Simulation summary

PBE predicts that the gold vanadium oxide AuVO2 (R-3m, No. 166) has a volumetric mass density of 7.220 g cm⁻³, an avg. NN distance rNN of 2.156 Å, an a-axis length of 2.828 Å, a length of lattice vector c of 27.89 Å and an average distance from the V site to its 6 nearest neighbors of 1.932 Å.
PBEsol gives K2Li2OI2 (I4/mmm, No. 139) a volumetric mass density of 2.994 g cm⁻³, an avg. NN distance rNN of 2.306 Å, an a-axis length of 5.506 Å, a length of lattice vector c of 13.24 Å and an average distance from the K site to its 2 nearest neighbors of 2.753 Å.
PBEsol gives the aluminum indium nitride Al5InN6 (C2/m, No. 12) a volumetric mass density of 5.095 g cm⁻³, an avg. NN distance rNN of 2.007 Å, an a-axis length of 9.747 Å, a lattice parameter b of 2.932 Å, a length of lattice vector c of 8.402 Å and an interaxial angle β in the conventional cell of 115.0 deg.
PBE+D3(BJ) predicts that NbSn2S6 (P-3m1) has a volumetric mass density of 4.591 g cm⁻³, an avg. NN distance rNN of 2.538 Å, an a-axis length of 3.555 Å, a length of lattice vector c of 17.27 Å and an average distance from the Nb site to its 6 nearest neighbors of 2.513 Å.
PBEsol predicts that ordered HgTe0.25S0.25Se0.5 (Pm, No. 6) has a volumetric mass density of 7.900 g cm⁻³, an avg. NN distance rNN of 2.618 Å, an a-axis length of 7.146 Å, a lattice parameter b of 4.362 Å, a length of lattice vector c of 7.553 Å and an interaxial angle β in the conventional cell of 90.02 deg.
r2SCAN gives the scandium indium aluminum oxide ScIn2AlO6 (P-6m2, No. 187) a volumetric mass density of 5.566 g cm⁻³, an avg. NN distance rNN of 2.001 Å, an a-axis length of 3.362 Å, a length of lattice vector c of 12.11 Å and an average distance from the In site to its 6 nearest neighbors of 2.203 Å.
PBE predicts that the copper chromium oxide CuCrO2 (C2/m, No. 12) has a volumetric mass density of 5.531 g cm⁻³, an avg. NN distance rNN of 1.898 Å, an a-axis length of 5.086 Å, a lattice parameter b of 3.010 Å, a length of lattice vector c of 6.012 Å and an interaxial angle β in the conventional cell of 105.8 deg.
r2SCAN predicts that the calcium tin oxide Ca2SnO4 (Pbam, No. 55) has a volumetric mass density of 4.752 g cm⁻³, an avg. NN distance rNN of 2.159 Å, an a-axis length of 5.763 Å, a lattice parameter b of 9.733 Å, a length of lattice vector c of 3.276 Å and an average distance from the Sn site to its 6 nearest neighbors of 2.110 Å. Measurements on Ca2SnO4 (Pbam) find a = 5.754, b = 9.702, c = 3.266 Å (diffraction, on the paper's own axes).
rev-vdW-DF2 gives the magnesium tin sulfide MgSnS2 (P4mm, No. 99) a volumetric mass density of 3.503 g cm⁻³, an avg. NN distance rNN of 2.554 Å, an a-axis length of 4.912 Å and an average distance from the Mg site to its 4 nearest neighbors of 2.474 Å.
PBE gives the La-Ni-Sn compound LaNi3Sn2 (P6/mmm, No. 191) a volumetric mass density of 8.098 g cm⁻³, an avg. NN distance rNN of 2.711 Å, an a-axis length of 5.722 Å, a length of lattice vector c of 3.995 Å and an average distance from the Ni site to its 8 nearest neighbors of 2.726 Å.
r2SCAN gives ordered Ga0.4Al0.6Sb0.8As0.2 (Imm2, No. 44) a volumetric mass density of 4.662 g cm⁻³, an avg. NN distance rNN of 2.613 Å, an a-axis length of 4.293 Å, a lattice parameter b of 4.295 Å, a length of lattice vector c of 30.23 Å and an average distance from the Sb site to its 4 nearest neighbors of 2.651 Å.
PBE gives the In-Ni-Sn compound In2NiSn (P4/mmm, No. 123) a volumetric mass density of 7.987 g cm⁻³, an avg. NN distance rNN of 2.855 Å, an a-axis length of 3.166 Å, a length of lattice vector c of 8.440 Å and an average distance from the Ni site to its 12 nearest neighbors of 2.890 Å.
PBEsol gives CsCl-type CaTl a volumetric mass density of 7.295 g cm⁻³, an avg. NN distance rNN of 3.306 Å, an a-axis length of 3.818 Å and an average distance from the Ca site to its 8 nearest neighbors of 3.306 Å. Experimentally, CaTl (Pm-3m) has a = 3.855 Å (CsCl type).
PBEsol predicts that the vanadium platinum silicide VPtSi (F-43m, No. 216) has a volumetric mass density of 9.479 g cm⁻³, an avg. NN distance rNN of 2.498 Å, an a-axis length of 5.770 Å and an average distance from the Pt site to its 8 nearest neighbors of 2.498 Å.
PBEsol predicts that KInH2O2 (Pm, No. 6) has a volumetric mass density of 4.153 g cm⁻³, an avg. NN distance rNN of 1.467 Å, an a-axis length of 2.904 Å, a lattice parameter b of 4.997 Å, a length of lattice vector c of 5.180 Å and an interaxial angle β in the conventional cell of 91.70 deg.
PBEsol gives Heusler MnCo2Si (Fm-3m) a volumetric mass density of 7.764 g cm⁻³, an avg. NN distance rNN of 2.407 Å, an a-axis length of 5.560 Å and an average distance from the Co site to its 8 nearest neighbors of 2.407 Å. In experiments on it, a = 5.646 Å (powder X-ray diffraction).
PBEsol gives the scandium gallium oxide ScGaO3 (R-3, No. 148) (R-3 ordering, 38% unlike pairs) a volumetric mass density of 5.070 g cm⁻³, an avg. NN distance rNN of 1.968 Å, an a-axis length of 5.161 Å and a length of lattice vector c of 27.72 Å.
PBE predicts that the Mo-Ru compound MoRu3 (P6_3/mmc, No. 194) has a volumetric mass density of 11.64 g cm⁻³, an avg. NN distance rNN of 2.694 Å, an a-axis length of 5.494 Å, a length of lattice vector c of 4.355 Å and an average distance from the Ru site to its 12 nearest neighbors of 2.720 Å.
PBE gives GaAlNSb (R3m, No. 160) a volumetric mass density of 4.908 g cm⁻³, an avg. NN distance rNN of 2.137 Å, an a-axis length of 3.715 Å, a length of lattice vector c of 19.74 Å and an average distance from the Sb site to its 4 nearest neighbors of 2.648 Å.
PBEsol predicts that the Ti-Mo compound TiMo (Cmmm, No. 65) has a volumetric mass density of 7.755 g cm⁻³, an avg. NN distance rNN of 2.640 Å, an a-axis length of 3.132 Å, a lattice parameter b of 4.627 Å, a length of lattice vector c of 4.249 Å and an average distance from the Ti site to its 8 nearest neighbors of 2.717 Å.
PBEsol gives InAuSb2 (P3m1) a volumetric mass density of 7.439 g cm⁻³, an avg. NN distance rNN of 2.694 Å, an a-axis length of 4.283 Å, a length of lattice vector c of 7.802 Å and an average distance from the Au site to its 4 nearest neighbors of 2.666 Å.
PBEsol gives the Co-Mn compound Co9Mn5 (P3m1, No. 156) a volumetric mass density of 9.461 g cm⁻³, an avg. NN distance rNN of 2.397 Å, an a-axis length of 2.444 Å, a length of lattice vector c of 27.32 Å and an average distance from the Mn site to its 12 nearest neighbors of 2.420 Å.
PBEsol gives the tungsten selenide WSe3 (P-1, No. 2) a volumetric mass density of 7.758 g cm⁻³, an avg. NN distance rNN of 2.397 Å, an a-axis length of 6.190 Å, a lattice parameter b of 6.268 Å, a length of lattice vector c of 9.340 Å and a mean first-shell distance ⟨R⟩ for the Se site of 2.456 Å.
PBE predicts that beta-Pd3Mg (Pm-3m, No. 221) has a volumetric mass density of 9.138 g cm⁻³, an avg. NN distance rNN of 2.805 Å, an a-axis length of 3.967 Å and an average distance from the Mg site to its 12 nearest neighbors of 2.805 Å.